Experiment gives unstrained Mn2O3 (bixbyite, Ia-3) a density of 5.027 g/cm³ (X-ray density from cell volume, diffraction).
Q: What does PBEsol give for cubic Mn2O3 (uniaxially strained by +0.75% along [001])?
A: The density is 5.062 g/cm³, the mean distance to the nearest neighbour is 1.918 Å, the shortest distance from Mn to its first shell of neighbours is 1.910 Å, the longest distance from Mn to its first shell of neighbours is 2.229 Å and the mean transverse strain is -0.230 %.

Task: estimate the PBEsol result for the magnesium zinc oxide MgZn5O6 (C222, orthorhombic) (uniaxially strained by +1.5% along [001]).
Answer: hole mass (harmonic mean over directions) 0.513 m_e, energy relative to the unstrained cell 0.453 meV/atom and uniaxial stress, positive in tension 0.874 GPa

Q: What does LDA give for the iron cobalt magnesium carbide Fe3Co3Mg2C2 (P4mm, tetragonal) (uniaxially strained by -0.5% along [110])?
A: The density of states within about 0.2 eV of the Fermi level is 0.811 states/eV per atom, the spin polarisation near the Fermi level is -59.59 % and the largest spin moment on one atom is 1.348 μB.

Task: estimate the PBE result for In2PAs (P-4m2, tetragonal).
Answer: volume 28 Å³ per atom

Q: What does optB88-vdW give for a sheet of HfO2 (on the lattice of PtO2)?
A: The electron affinity is 3.4 eV.

Q: What does LDA give for a 2D slab of niobium tungsten telluride NbWTe4 (remark: doubtful: the average over energy may be far from the value at the Fermi level itself, and can even change the other way)?
A: The density of states within about 0.2 eV of the Fermi level is 0.693 states/eV per atom.

Task: estimate the PBE result for Ti3CoSi3Ge (Pm, monoclinic).
Answer: density 5.146 g/cm³, mean distance to the nearest neighbour 2.464 Å, lattice constant a 4.959 Å, lattice constant b 3.683 Å, lattice constant c 6.772 Å and β of the conventional cell 110.3 °

Q: What does PBEsol give for Mn2TeSe (P3m1, trigonal) (magnetic ordering: ferromagnetic)?
A: The net magnetic moment is 2.4 μB per atom.

Task: estimate the r2SCAN result for TiTaSi4 (F222) (-1% biaxial strain in the (010) plane).
Answer: longest distance from Si to its first shell of neighbours 3.242 Å and strain normal to the (010) plane 0.295 %

Task: estimate the AM05 result for the lithium lead titanium hydride LiPbTiH6 (F-43m, cubic).
Answer: density of states within about 0.2 eV of the Fermi level 0.425 states/eV per atom and largest spin moment on one atom 0.267 μB

When ZnS (F-43m) is measured, the shear modulus is 31.5 GPa (295 K, Voigt-Reuss-Hill average of measured elastic constants), the Young's modulus is 74.5 GPa (Cleartran grade), the C11 is 108 GPa (cubic, single crystal, 298 K), the C12 is 61.3 GPa (cubic), the C44 is 45.58 GPa (zincblende) and the Poisson's ratio is 0.29 (sphalerite, CVD material).
Task: estimate the PET-OMat-S (machine-learned potential) result for cubic ZnS.
Answer: shear modulus (Hill average) 33.52 GPa, Young's modulus (Hill average) 86.64 GPa, elastic constant C11 96.97 GPa, elastic constant C12 55.73 GPa, elastic constant C44 46.44 GPa and Poisson's ratio (Hill average) 0.292

Task: estimate the PBE result for rock-salt InN (Fm-3m).
Answer: shear modulus (Hill average) 92.79 GPa, Young's modulus (Hill average) 233.1 GPa, elastic constant C11 248.0 GPa, elastic constant C12 114.8 GPa, elastic constant C44 115.8 GPa and Poisson's ratio (Hill average) 0.256

Experiment gives NiFe (alloy, Fm-3m) an ordered moment of 2.6 μB (for Fe, neutron diffuse scattering).
Q: What does LDA give for NiFe intermetallic (R-3m, rhombohedral)?
A: The density of states within about 0.2 eV of the Fermi level is 1.169 states/eV per atom, the mean Fermi velocity is 3.098 10⁵ m/s, the spin polarisation near the Fermi level is -23.27 % and the largest spin moment on one atom is 2.185 μB.

Q: What does PET-OMat-S (machine-learned potential) give for the gold lithium iodide AuLiI2 (R3m, rhombohedral)?
A: The shear modulus (Hill average) is 6.24 GPa, the Young's modulus (Hill average) is 17.06 GPa, the elastic constant C11 is 35.93 GPa, the elastic constant C12 is 21.03 GPa, the elastic constant C13 is 12.96 GPa and the elastic constant C33 is 29.74 GPa.

Q: What does EAM (force field) give for TaCu intermetallic (P4/nmm, tetragonal) (remark: doubtful: it relaxed to a cell whose proportions differ from the given one's by over 8%)?
A: The bulk modulus is 112 GPa.

Experimentally, PrTl3 (Pm-3m) has a formation enthalpy of -0.4745 eV/atom (AuCu3 type, 298 K, DTA).
Task: estimate the PBE result for PrTl3 intermetallic (Pm-3m, cubic) (remark: not the ground state).
Answer: formation energy -0.3 eV per atom

Q: What does r2SCAN give for SrAg2Ga intermetallic (R-3m, rhombohedral) (lattice parameters set to SrCu2Ga values)?
A: The mean distance to the nearest neighbour is 2.694 Å and the mean distance from the Ag site to its 6 nearest neighbours is 2.673 Å.

Task: estimate the PBEsol+D3 result for the magnesium copper oxide MgCuO2 (P-6m2, hexagonal) (remark: doubtful: a missing or small moment may come from starting with too little spin, or none).
Answer: density of states within about 0.2 eV of the Fermi level 0.453 states/eV per atom and mean Fermi velocity 2.880 10⁵ m/s

Q: What does PET-MAD-S 1.6 (machine-learned potential) give for Hf3Zr2N5 (C2/m) (remark: without LO-TO splitting)?
A: The highest zone-center phonon frequency is 507 cm⁻¹.

Task: estimate the PBE+U result for the europium gold arsenide EuAuAs2 (Cmce, orthorhombic).
Answer: volume 23 Å³ per atom

Q: What does LDA give for the tantalum molybdenum nitride TaMoN2 (P-3m1, trigonal)?
A: The theoretical band gap is 0.0 eV.

Task: estimate the MACE-MPA-0 (machine-learned potential) result for Fe5Mn3 intermetallic (Im-3m, cubic).
Answer: lowest optical phonon at the zone centre (negative if imaginary) 87.76 cm⁻¹

Task: estimate the rSCAN result for SnGeSi2O8 (Pm, monoclinic) (under 5 GPa).
Answer: theoretical band gap 2.9 eV

When unstrained PdP2 (monoclinic, C2/c) is measured, the density is 5.631 g/cm³ (single crystal, X-ray density, single-crystal X-ray diffraction).
Q: What does PBEsol give for the palladium phosphide PdP2 (C2/c, monoclinic) (under biaxial strain of +1% in the (001) plane)?
A: The lattice constant a is 6.846 Å, the lattice constant b is 5.904 Å, the lattice constant c is 5.833 Å, the density is 5.627 g/cm³, the mean distance to the nearest neighbour is 2.256 Å and the shortest distance from Pd to its first shell of neighbours is 2.334 Å.

Task: estimate the PET-OMat-S (machine-learned potential) result for Cd2Sc2InGaO8 (C2/m, monoclinic) (under biaxial strain of -1% in the (010) plane).
Answer: volume 13 Å³ per atom

Task: estimate the SevenNet-0 (machine-learned potential) result for R8 Si (under biaxial strain of +1% in the (0001) plane).
Answer: energy relative to the unstrained cell -16.28 meV/atom and mean in-plane stress, positive in tension 1.881 GPa

Task: estimate the PBEsol result for PtNiSi2 (Pmn21).
Answer: density of states within about 0.2 eV of the Fermi level 0.265 states/eV per atom

Task: estimate the revPBE result for the barium titanium tin oxide Ba2TiSnO6 (Pmm2, orthorhombic) (under 3 GPa).
Answer: mean electron effective mass 0.35 electron masses

Task: estimate the LDA result for the magnesium cadmium zinc sulfide MgCd2ZnS4 (Pm, monoclinic) ((001) biaxial strain, ε∥ = +2.4%, ε⊥ = 0).
Answer: mean electron effective mass 0.15 electron masses

Q: What does PBE give for In3PSb2 (I-4m2, tetragonal) (under biaxial strain of +1% in the (001) plane) (remark: without LO-TO splitting)?
A: The highest zone-center phonon frequency is 255 cm⁻¹.

Task: estimate the PBE+D3(BJ) result for W4S7Se (Cm).
Answer: lattice constant a 25.07 Å, lattice constant b 3.169 Å, lattice constant c 5.486 Å, density 8.109 g/cm³, mean distance to the nearest neighbour 2.417 Å and β of the conventional cell 102.6 °

In the lab, unstrained Ge2SSe (alloy, Pnma) shows a smallest direct gap of 1.38 eV (polarised absorption and photoreflectance).
Q: What does HSE06@PBE give for Ge2SSe (P21/m) (-0.75% uniaxial strain along [010])?
A: The theoretical smallest direct gap is 1.588 eV.